Benchmark for C16H22N2O5 (P1)

Volume
- calculated, r2SCAN+rVV10: 8.37 Å³/atom
- lab: 9.39 Å³/atom (293 K, diffraction)